- Heusler Co2MnGa: DFT-LDA mean atomic volume 10.8 Å³ per atom
- orthorhombic MnIr2 [Cmmm, no. 65], +2.4% uniaxial strain along [010]: HSE mean atomic volume 14.3 Å³ per atom
- trigonal AlB3P2As2 [P3m1, no. 156]: SevenNet-l3i5 (machine-learned potential) (remark: doubtful: it relaxed to a cell whose proportions differ from the given one's by over 8%) mean atomic volume 14.2 Å³ per atom
- tetragonal La2N [P4/mmm, no. 123]: DFT-LDA mean atomic volume 23.3 Å³ per atom
- orthorhombic Al3GaP4 [Amm2, no. 38]: r2SCAN+D3(BJ) mean atomic volume 21.2 Å³ per atom
- trigonal Sr2TeBrCl [P3m1, no. 156]: r2SCAN+rVV10 mean atomic volume 33.4 Å³ per atom
- ZnGePAs [R3m]: HSE mean atomic volume 21.7 Å³ per atom
- rhombohedral GaAl4As5 [R3m, no. 160]: PET-OMAD-S+D3(BJ) (machine-learned potential) mean atomic volume 22.2 Å³ per atom
- 2H-ScCuO2 [P63/mmc], -2% uniaxial strain along [0001]: rigid-ion Morse (force field) mean atomic volume 12.6 Å³ per atom [experiment: unstrained ScCuO2 (P63/mmc): volume = 12.77 Å³/atom (50 K, diffraction)]
- tetragonal Ba2IrAgC [P4/mmm, no. 123]: DFT-LDA mean atomic volume 24.8 Å³ per atom
- trigonal SiGe [P3m1, no. 156], at 6 GPa: DFT-LDA mean atomic volume 19.7 Å³ per atom
- BaZrN2 [P4/nmm]: GGA-PBEsol (remark: doubtful: two programs disagree under PBEsol) mean atomic volume 17.8 Å³ per atom
- tetragonal HfFeNiSi2 [I-4m2, no. 119]: HSE mean atomic volume 13.2 Å³ per atom
- tetragonal Hf2W [I4/mmm, no. 139]: MACE-MPA-0 (machine-learned potential) mean atomic volume 20.3 Å³ per atom
- monoclinic Ag2Al2SSe3 [C2, no. 5], +3.6% uniaxial strain along [100]: GGA-PBEsol mean atomic volume 23.3 Å³ per atom
- MgCd3S4 [P-43m]: r²SCAN mean atomic volume 24.7 Å³ per atom
- orthorhombic CaMgRh2N2 [Fmmm, no. 69]: AM05 mean atomic volume 14.2 Å³ per atom
- YAgSe2 [C2]: vdW-DF-cx mean atomic volume 24.1 Å³ per atom
- cuprite (Cu2O), at 4 GPa: rSCAN mean atomic volume 12.5 Å³ per atom [experiment: Cu2O (Pn-3m) at ambient pressure: volume = 12.96 Å³/atom (diffraction)]
- hexagonal NbCu2 [P6/mmm, no. 191], at 12 GPa: MS0 mean atomic volume 12.6 Å³ per atom
- rhombohedral SiSn [R-3m, no. 166], +1% uniaxial strain along [0001]: MACE-MPA-0 (machine-learned potential) mean atomic volume 27.1 Å³ per atom
- monoclinic GaAlS2Se [Cm, no. 8], -0.5% biaxial strain in the (100) plane: HSE12 mean atomic volume 23.0 Å³ per atom
- delafossite CuGaO2 [R-3m], +1.6% uniaxial strain along [0001]: GGA-PBEsol mean atomic volume 11.0 Å³ per atom [experiment: unstrained CuGaO2 (R-3m): volume = 11.32 Å³/atom (diffraction)]
- Ta2CoRu5 [I4/mmm]: r²SCAN mean atomic volume 14.1 Å³ per atom